Simulation summary

Co$_4$Ag$_5$Cu$_3$ (P3m1), Fe dopant on a Co site (Fe$_{\mathrm{Co}}$) (next to 9 Co and 3 Cu), 25% Fe / optB88-vdW / electronic DOS in a window of about ±0.4 eV centered on the Fermi energy: 0.723 states/eV per atom / spin polarization near the Fermi level: -53.55 % / net spin magnetisation per cell: 7.308 μ_B / highest spin magnetic moment among all atomic sites: 2.497 μ_B
defect chalcopyrite CdAl2Se4 (I-4), Ga substituting for Al (site 1 of 2), 1 in 10 / GGA-PBEsol / calculated width of the largest electronic gap close to E$_F$: 1.975 eV / calculated occupied-unoccupied gap: 1.975 eV; vs experiment: undoped CdAl2Se4 (I-4): band gap = 3.07 eV (single crystal, 85 K, transmittance and reflectance)
Nb$_8$AsP$_7$ (Amm2), Pb dopant on a P site (Pb$_{\mathrm{P}}$) (site 4 of 5), 1 in 14 / r²SCAN+rVV10 / electronic DOS in a window of about ±0.4 eV centered on the Fermi energy: 0.353 states/eV per atom
BaTeSe (Imm2), (100) surface, 8.7 Å film / HSE / electronic DOS in a window of about ±0.2 eV centered on the Fermi energy: 0.189 states/eV per atom
Ca$_2$Cu$_4$Si$_3$P (P4mm) / GGA-PBEsol / electronic DOS in a window of about ±0.4 eV centered on the Fermi energy: 0.264 states/eV per atom
Ca$_2$Au$_4$Ga$_3$Sn (C222) / r²SCAN / cell parameter a: 6.265 angstrom / unit-cell edge length b: 6.303 angstrom / c-axis lattice parameter: 10.75 angstrom
(010) CrPdAs surface (Pnma), 7.5 Å film / GGA-PBEsol / surface energy: 1.40 J m⁻²
Ca$_2$Pb$_4$Te$_2$Se$_3$S (Pmmm) / LAK / hole effective mass (harmonic mean over directions): 0.182 m₀ / median photon energy hν for optical transitions: 3.552 eV / alloy formation enthalpy from the Pmmm parent compounds Ca$_2$Pb$_4$Te$_3$Se$_3$ and Ca$_2$Pb$_4$Se$_3$S$_3$: 6.532 meV atom⁻¹